{"formula": "ordered Sr0.5Ca0.5AuGa", "sg": "#164", "xc": "r2SCAN+SOC", "average volume per atom [Å³ per atom]": 23.0}
{"formula": "La2Si3", "sg": "#44", "xc": "PBEsol", "average volume per atom [Å³ per atom]": 24.2}
{"formula": "ZrIr2As2", "sg": "I4/mmm", "xc": "MACE-MPA-0 (machine-learned potential)", "remark": "doubtful: it relaxed to a cell whose proportions differ from the given one's by over 8%", "average volume per atom [Å³ per atom]": 17.2}
{"formula": "LuNbSe4", "sg": "P2/c", "xc": "PBEsol", "average volume per atom [Å³ per atom]": 23.5}
{"formula": "H4NF-III", "xc": "r2SCAN", "average volume per atom [Å³ per atom]": 5.8, "observed": "H4NF (P63mc): volume = 10.17 Å³/atom (diffraction)"}
{"formula": "Pt2Cu5Ni", "sg": "#139", "case": "(100) in-plane biaxial strain of -2%", "xc": "HSE06", "average volume per atom [Å³ per atom]": 12.4}
{"formula": "NaCuHgSnSSe3", "sg": "#1", "xc": "PBEsol0", "average volume per atom [Å³ per atom]": 25.6}
{"formula": "TiFe5", "sg": "#65", "xc": "r2SCAN", "remark": "doubtful", "average volume per atom [Å³ per atom]": 12.2}
{"formula": "Mn3Ni", "sg": "Pm-3m", "xc": "LAK", "remark": "doubtful: a missing or small moment may come from starting with too little spin, or none", "average volume per atom [Å³ per atom]": 10.8}
{"formula": "sphalerite-type cadmium selenide", "case": "under uniaxial strain of +2% in the [110] direction", "xc": "PBEsol", "average volume per atom [Å³ per atom]": 28.4, "observed": "unstrained CdSe (P63mc): volume = 28.05 Å³/atom (diffraction)"}
{"formula": "YPtZnAl2", "sg": "I4mm", "xc": "LDA", "average volume per atom [Å³ per atom]": 17.7}
{"formula": "ordered Cd0.5Hg0.5S", "sg": "#115", "case": "at 8 GPa", "xc": "PET-OMAD-S (machine-learned potential)", "average volume per atom [Å³ per atom]": 22.5}
{"formula": "MgCo3Al2", "sg": "P4/mmm", "xc": "r2SCAN", "average volume per atom [Å³ per atom]": 11.9}
{"formula": "Ge5S4Te", "sg": "C2/m", "xc": "r2SCAN", "average volume per atom [Å³ per atom]": 21.5}
{"formula": "ordered Cd0.5Zn0.5S0.75Se0.25", "sg": "#25", "xc": "PET-MAD-S 1.6 (machine-learned potential)", "average volume per atom [Å³ per atom]": 23.1}
{"formula": "TaZr3CN3", "sg": "#99", "xc": "vdW-DF3-opt2", "average volume per atom [Å³ per atom]": 11.8}
{"formula": "barium zincate (BaZnO2)", "sg": "#63", "case": "(001) in-plane biaxial strain of -1%", "xc": "HSE06", "average volume per atom [Å³ per atom]": 15.4, "observed": "unstrained BaZnO2 (P3121): volume = 16.84 Å³/atom (diffraction)"}
{"formula": "ordered Cd0.4Hg0.2Zn0.4Te", "sg": "#160", "xc": "PET-OMAD-S+D3(BJ) (machine-learned potential)", "average volume per atom [Å³ per atom]": 30.6}
{"formula": "CsLiNiF6", "sg": "#149", "xc": "r2SCAN", "average volume per atom [Å³ per atom]": 16.2}
{"formula": "La4Ti3O12", "sg": "#148", "case": "(11-20) in-plane biaxial strain of +1.2%", "xc": "r2SCAN+rVV10+SOC", "average volume per atom [Å³ per atom]": 12.4, "observed": "unstrained La4Ti3O12 (R-3): volume = 12.33 Å³/atom (diffraction)"}
{"formula": "TaCoIr2", "sg": "#119", "xc": "r2SCAN", "average volume per atom [Å³ per atom]": 14.0}
{"formula": "monoclinic Cu2GeS3", "sg": "Cc", "xc": "PET-MAD-S 1.6 (machine-learned potential)", "average volume per atom [Å³ per atom]": 18.3}
{"formula": "GeSi5", "sg": "Imm2", "case": "at 4 GPa", "xc": "r2SCAN", "average volume per atom [Å³ per atom]": 19.7}
{"formula": "Sn4AsBr5", "sg": "#12", "xc": "r2SCAN", "average volume per atom [Å³ per atom]": 34.2}
{"formula": "FeSi-type RuSi", "sg": "P213", "case": "-3% uniaxial strain along [001]", "xc": "HISS", "average volume per atom [Å³ per atom]": 12.5}
{"formula": "thallium(III) phosphate (TlPO4)", "sg": "#82", "xc": "PBEsol", "average volume per atom [Å³ per atom]": 17.2, "observed": "TlPO4 (Cmcm): volume = 12.73 Å³/atom (diffraction)"}
{"formula": "AsGaO2S", "sg": "P4mm", "xc": "HSE06", "average volume per atom [Å³ per atom]": 14.1}
{"formula": "Sn2NbS3Se3", "sg": "#156", "case": "at 2 GPa", "xc": "BEEF-vdW", "average volume per atom [Å³ per atom]": 23.2}
{"formula": "Ba2PdO3", "sg": "#71", "xc": "PBEsol", "average volume per atom [Å³ per atom]": 17.0, "observed": "volume = 17.39 Å³/atom (diffraction)"}
{"formula": "TiRh2Ge2", "sg": "#139", "case": "(001) in-plane biaxial strain of +1%", "xc": "PET-OMat-S (machine-learned potential)", "average volume per atom [Å³ per atom]": 16.5}
{"formula": "LaZr2Ga2", "sg": "#139", "xc": "MS-PBEl", "average volume per atom [Å³ per atom]": 23.6}
{"formula": "lanthanum yttrium oxide (LaYO3)", "sg": "#148", "xc": "HSE06", "average volume per atom [Å³ per atom]": 16.0}